{"compound": "B2 TiRu", "space_group": "Pm-3m", "system": "no spin", "experiment": "TiRu (Pm-3m): volume 14.42 Å³/atom (diffraction)", "method": "DFT (r2SCAN)", "average volume per atom [Å³/atom]": 14.4}
{"compound": "TaGa", "space_group": "Cmcm", "method": "DFT (r2SCAN)", "average volume per atom [Å³/atom]": 16.2}
{"compound": "orthorhombic La3InTe2", "space_group": "Immm", "method": "r2SCAN+rVV10", "average volume per atom [Å³/atom]": 34.4}
{"compound": "hexagonal dipalladium silicide", "experiment": "volume 13.94 Å³/atom (diffraction)", "method": "DFT (r2SCAN)", "average volume per atom [Å³/atom]": 14.1}